First-principles data

With DFT (r2SCAN), we obtain for Ge₅Si₃ in P3m1 (under uniaxial strain of -3.6% in the [0001] direction) a volume of 21.2 Å³ per atom.

Calculations on MgInGe in F-43m with PET-OMAD-S (machine-learned potential) yield a volume of 24.0 Å³ per atom.

With DFT-PBEsol, we obtain for SnSi₂ in I4/mmm (ε_biax = -2.25% in the (110) plane) a volume of 18.1 Å³ per atom.

With PET-OMat-S (machine-learned potential), we obtain for Cu₂MnSnS₄ (copper manganese tin sulfide) in Fmm2 a formation energy of -0.43 eV per atom.

Calculations on HfZr2CrF12 in R-3m with DFT-PBE (remark: doubtful: it includes the strain energy of another functional's geometry) yield a formation energy of -3.42 eV per atom.

With PET-OMat-S (machine-learned potential), we obtain for Al₄SbPAs₂ in Pm (ε_biax = -2% in the (001) plane) (remark: without LO-TO splitting) a highest zone-center phonon frequency of 398 cm⁻¹.

With DFT-PBEsol, we obtain for ScMnCo in Imma ([010]–[001] shear strain: +3.38%) (remark: not the ground state) a calculated band gap of 0.00 eV.

Calculations on HfFe₂SnSb in I4mm with DFT-PBE (remark: not the ground state) yield a net magnetic moment of 0.00 μB per atom.

With DFT-PBE, we obtain for BaAl₂ZrO₆ in P4/mmm (lattice parameters set to BaAl₂TiO₆ values) a mean distance to the nearest neighbour of 2.005 Å and a mean distance from the Zr site to its 12 nearest neighbours of 2.527 Å.

With DFT-PBE, we obtain for InGaAl2N4 in Pm (+2% biaxial strain in the (001) plane, other dimensions held) a mean electron effective mass of 0.19 electron masses.

With DFT-PBE, we obtain for GaAl2N3 in Cm (+0.5% biaxial strain in the (001) plane) a longest distance from Al to its first shell of neighbours of 1.929 Å and a strain normal to the (001) plane of -0.340 %.

Calculations on WTiSi₂ in R3̄m with PET-OMat-S (machine-learned potential) yield a bulk modulus of 136 GPa.

Calculations on Ni₅Au₂ in C2/m with EAM (force field) (remark: without LO-TO splitting) yield a highest zone-center phonon frequency of 232 cm⁻¹.

With r²SCAN+D3(BJ), we obtain for Ga₂TeSe in R3m (ε_biax = -1.2% in the (0001) plane) a calculated smallest direct gap of 1.096 eV. In experiments on GaTe0.5Se0.5 (alloy, monoclinic, C2/m), the band gap is 1.8 eV (nanostructure, photoluminescence).

With HSE06@PBE, we obtain for BaPI in Cc (ε_biax = -2.4% in the (100) plane) a calculated band gap of 0.72 eV.

With DFT-PBEsol, we obtain for Fe₃Co₆InAl₂ in Immm ((001)-plane biaxial strain: -3.6%, cell clamped out of plane) a mean distance to the nearest neighbour of 2.366 Å, a shortest distance from In to its first shell of neighbours of 2.442 Å and a longest distance from In to its first shell of neighbours of 2.804 Å.